Simulation summary

Task: estimate the r2SCAN result for Ta2WCN2 [P1].
Answer: N(E) within ~0.4 eV of EF 0.140 states/eV per atom

Q: What does LDA give for Zr₂Sn₃S₇Se₃ [Cm]?
A: The conduction-band effective mass is 0.84 m_0.

When DyAl2Si2 (P-3m1) is measured, the volume is 19.93 Å³/atom (diffraction).
Q: What does PBEsol give for DyAl₂Si₂ [P-3m1] (remark: not the ground state)?
A: The cell volume per atom is 19.6 Å^3/atom.

Task: estimate the HISS result for the ZrNH(110) surface [F-43m] (8.8 Å film).
Answer: valence band maximum below the vacuum level 5.23 eV